## KTh2Si6N11 in P4bm, (110) surface
r2SCAN results
surface formation energy: 1.64 J m⁻²

## Fe3Co2NiSi2 in P-4m2, temperature: 600
Boltzmann equation in r2SCAN results
remark: without scattering by electrons or spins; metallic, and in good metals electrons carry most of the heat; the lattice part leaves out scattering by electrons, so may be too high
BTE-calculated mean phonon thermal conductivity κ<sub>ph</sub> at 600 K using the r²SCAN functional: 5.47 W m⁻¹ K⁻¹
lowest directional κ<sub>L</sub> at 600 K (r2SCAN, phonon BTE): 5.45 W m⁻¹ K⁻¹
ratio of maximum to minimum directional lattice thermal conductivity at 600 K from the Boltzmann transport equation with the r2SCAN functional: 1.01

## tetragonal Ta<sub>5</sub>AlSb<sub>2</sub> in I4/mcm, (211) facet
r2SCAN+rVV10 results
surface formation energy: 2.10 J m⁻²

## rhombohedral Ti<sub>4</sub>SiN<sub>3</sub> in R-3m
r2SCAN results
Fermi-surface variation of the superconducting energy gap Δ calculated with r2SCAN: 56 %
r2SCAN superconducting coherence length in the clean limit: 76 nm
intrinsic London penetration depth calculated with r²SCAN: 79 nm
λ⟨ω²⟩ (r2SCAN): 957 meV²
logarithmically averaged phonon energy ħω_log: 33.0 meV

## tetragonal Sr<sub>2</sub>TiVO<sub>6</sub> in I4/mmm
r2SCAN+U results
E<sub>form</sub>: -3.20 eV atom⁻¹

## VO2 in I4/m
r2SCAN results
computed bandgap energy: 0.23 eV
experimental value: VO2 (monoclinic M1, P21/c): band gap 0.6 eV

## orthorhombic MnSiN<sub>2</sub> in Pna2<sub>1</sub>
r2SCAN results
mean atomic volume: 10.7 Å3/atom
experimental value: volume 10.89 Å³/atom (diffraction)

## cubic Ti<sub>3</sub>Cu in Pm-3n
r2SCAN, from the Fermi surface results
average plasma frequency ω<sub>p</sub>: 2.14 eV

## rhombohedral Cu<sub>6</sub>HfTaTe<sub>7</sub>I in R3m
r2SCAN results
G: 21 GPa
modulus of elasticity in tension: 50 GPa

## trigonal Bi<sub>4</sub>Sb<sub>2</sub>Te<sub>3</sub> in P-3m1
r2SCAN+D4 results
magnetization M: 0.00 μ_B/atom

## hexagonal BaCaAu<sub>4</sub> in P6/mmm, (11-24) facet
r2SCAN results
electron work function: 3.04 eV

## TaNbN3 in R-3
r2SCAN results
bulk modulus: 291 GPa

## hexagonal HfTiSi in P-62m
r2SCAN results
bulk modulus: 151 GPa

## tetragonal Li<sub>4</sub>Cu<sub>2</sub>TaVS<sub>8</sub> in P-4m2, temperature: 300
r2SCAN results
c-axis lattice thermal conductivity at 300 K from the Boltzmann transport equation with r2SCAN: 7.87 W m⁻¹ K⁻¹

## hexagonal ZrIrIn in P-62m, (11-21) facet
r2SCAN results
surface formation energy: 1.51 J m⁻²

## HfTi3N5 in C2/m
r2SCAN+DMFT at 600 K with no U on the anions results
DMFT optical spectral weight below 0.5 eV relative to band theory: 94 %
DMFT-calculated visible light transmission (VLT) through a 10 nm metal layer: 58 %
DMFT solar absorptance of a flat surface: 67 %
α(5000 nm) from DMFT: 25.0 per μm
R(5000 nm) from DMFT: 80 %
paramagnetic gap from the DMFT optics calculation: 0.0 eV

## monoclinic ScAlO<sub>3</sub> in C2/m
HSE06 with spin-orbit coupling where it matters, over all directions results
electron effective mass m*: 1.33 m_0

## trigonal LiGa<sub>3</sub>SnP<sub>4</sub> in P3m1, temperature: 300
Boltzmann equation in PET-MAD, on a structure that the potential relaxed and DFT didn't results
mean LTC at 300 K (phonon Boltzmann equation, machine-learned force field): 4.14 W m⁻¹ K⁻¹
κ<sub>L</sub> along the highest-κ<sub>L</sub> direction (BTE, MLIP, 300 K): 5.81 W m⁻¹ K⁻¹
smallest eigenvalue of κ<sub>lat</sub> (ML potential, phonon BTE, T = 300 K): 0.80 W m⁻¹ K⁻¹
max/min LTC anisotropy at 300 K (MLIP-BTE): 7.26
MLIP-BTE average κ<sub>lat</sub> at 300 K with no isotope scattering: 4.21 W m⁻¹ K⁻¹
phonon ⟨Γ/ω⟩ at 300 K (MLIP, BTE): 4.06 %

## SiS in Cmc21
HSE06 results
computed minimum direct energy gap: 0.90 eV

## hexagonal ScBeB in P6<sub>3</sub>/mmc
r2SCAN+rVV10 results
magnetization M: 0.00 μ_B/atom

## monoclinic CuO in C2/c, gap: own, wavelength: 589, thickness: 30
r2SCAN+U with independent particles and r2SCAN+U's gap results
polarization-dependent absorption edge shift: 0.02 eV
optical absorption coefficient α at 589 nm: 13.72 per μm
photovoltaic efficiency limit for an absorber thickness of 30 nm: 13.7 %
high-frequency dielectric constant ε<sub>∞</sub> in the independent-particle approximation: 7.52

## KMnHTe in Cmcm
r2SCAN+rVV10 results
bulk modulus: 19 GPa

## NaLaFe6Pt2Sb24 in R-3
r2SCANh results
magnetization M: 0.00 μ_B/atom

## rhombohedral CuBeCoO<sub>3</sub> in R3m, temperature: 300
Boltzmann equation in r2SCAN+U results
isotropically averaged lattice contribution to the thermal conductivity at 300 K (DFT+U, r2SCAN functional): 100.4 W m⁻¹ K⁻¹
lattice thermal conductivity along the least conductive direction at 300 K (BTE, r2SCAN+U): 68.22 W m⁻¹ K⁻¹
ratio of maximum to minimum directional lattice thermal conductivity at 300 K from the Boltzmann transport equation with r2SCAN+U: 1.71
average phonon linewidth-to-frequency ratio at 300 K from the Boltzmann transport equation with r2SCAN+U: 0.96 %
off-diagonal share of the phonon thermal conductivity at 300 K in an r2SCAN+U BTE calculation: 0.07 %

## monoclinic Mg<sub>2</sub>Cd<sub>2</sub>Te<sub>3</sub>Se in C2
AMSET without the carriers' screening of phonons (r2SCAN's bands fitted to HSE06's, with spin-orbit coupling) results
electron mobility at 900 K (AMSET): 59 cm² V⁻¹ s⁻¹
(S²σ)_max (n-type, T = 900 K, AMSET): 4.4 μW/(cm K²)
S (AMSET, n<sub>e</sub> = 10¹⁹ cm⁻³, T = 900 K): -220 μV K⁻¹
ZT at optimal n-type doping (T = 900 K, assumed κ<sub>L</sub>): 0.31
second-best-axis μ<sub>n</sub> at 900 K computed with AMSET: 58 cm² V⁻¹ s⁻¹
intrinsic electron–polar-phonon scattering rate at 900 K: 147.8 per ps

## trigonal LiLuO<sub>2</sub> in P3m1
r2SCAN results
magnetization M: 0.00 μ_B/atom

## orthorhombic Y<sub>2</sub>Ti<sub>3</sub>O<sub>9</sub> in P2<sub>1</sub>2<sub>1</sub>2<sub>1</sub>
DD-r2SCANH with spin-orbit coupling results
E<sub>g</sub>^dir − E<sub>g</sub> (DD-r2SCANH): 0.03 eV

## orthorhombic VSi<sub>2</sub> in Fddd
PBEsol results
calculated density: 4.76 g/cm³
ΔE vs. competing phases: 25 meV per atom
DOS(E<sub>F</sub>): 0.49 per eV per atom
experimental value: VSi2 (P6222): density 4.6 g/cm³ (300 K)

## monoclinic In<sub>3</sub>SbTe<sub>3</sub> in Cm, (001) facet
r2SCAN+rVV10 results
remark: may be polar
surface formation energy: 0.49 J m⁻²

## KCdAs in P63/mmc
r2SCAN+rVV10 results
mean atomic volume: 28.9 Å3/atom

## hexagonal AgScO<sub>2</sub> in P6<sub>3</sub>/mmc, carriers: electrons
full matrix elements in PBEsol, on HSE06's bands results
electron mobility μ<sub>e</sub> (full matrix elements): 85 cm² V⁻¹ s⁻¹

## triclinic In<sub>2</sub>B<sub>3</sub>Se<sub>3</sub> in P-1
r2SCAN results
mean atomic volume: 32.3 Å3/atom